Calculated properties

Compound & Symmetry & Case & Method & Result & expt. \\
\hline
LiCuIn2Te4 & I-4 & - & HSEsol & calculated least direct gap 1.59 eV; calculated band gap with spin-orbit coupling 1.32 eV; density 5.49 g/cm³; energy above competing phases 5 meV/atom & - \\
Sr2Ga & Pnma & - & r²SCAN+rVV10 & formation energy -0.34 eV/atom & - \\
silver indium aluminum selenide (Ag$_2$InAlSe$_4$) & I-4 & - & DD-r²SCANH with spin-orbit coupling & excess of the least direct gap over the band gap by DD-r2SCANH 0.00 eV & - \\
chalcopyrite copper gallium telluride & - & no spin & r²SCAN+rVV10 & volume 26.9 Å³/atom & - \\
S4 Se1 Zn5 & I-4 & - & G0W0 with spin-orbit coupling & calculated band gap 3.38 eV & - \\
LiMg2GaS4 & I-42m & - & r²SCAN+rVV10 & density 2.48 g/cm³; energy above competing phases 34 meV/atom; cohesive energy 3.98 eV/atom & - \\
Ba-Au-Bi compound Ba$_2$AuBi & Fm-3m & - & r2SCAN meta-GGA & energy of the cheapest swap of two unlike atoms 1.42 eV & - \\
La2WN3 & C2/m & (10-1) surface & r2SCAN meta-GGA & work function 2.06 eV & - \\
Bi8 Ca8 Cl48 K7 Pb1 & P-1 & - & HSEsol & calculated band gap 1.15 eV & - \\
niobium cobalt silicide (Nb$_4$CoSi) & P4/mcc & compare: mixture & DFT-LDA & calculated band gap in LDA 0.00 eV & band gap 0 eV (a metal, no gap) \\
tantalum molybdenum nitride (Ta$_2$MoN$_2$) & P4/nmm & (001) slab, slab: large & RPBE & adsorption energy of C by RPBE 1.90 eV; adsorption energy of O by RPBE -1.35 eV; adsorption energy of C less that of O by RPBE 3.25 eV & - \\
titanium tin silicide (Ti$_8$SnSi$_7$) & P-1 & - & r2SCAN meta-GGA & density 4.70 g/cm³; energy above competing phases 82 meV/atom; cohesive energy 5.27 eV/atom; states at Fermi level 0.26 per eV per atom & - \\
lanthanum niobate (LaNbO$_4$) & P2$_1$/c & - & r2SCAN meta-GGA & depth of the self-trapped hole's level 1.87 eV; hole self-trapping energy 0.592 eV & - \\
InSbTe3 & Pnma & - & G0W0 from r²SCAN (with r²SCAN's spin-orbit coupling added) & calculated least direct gap by G0W0 with spin-orbit coupling 1.11 eV; calculated excess of the least direct gap over the band gap by G0W0 with spin-orbit coupling 0.31 eV & - \\
N1 Si3 Zr5 (11-22) & P6$_3$/mcm & - & r2SCAN meta-GGA & surface energy 1.89 J/m2 & - \\
La4B6O15 & C2/c & - & r2SCAN meta-GGA & volume 10.7 Å³/atom & - \\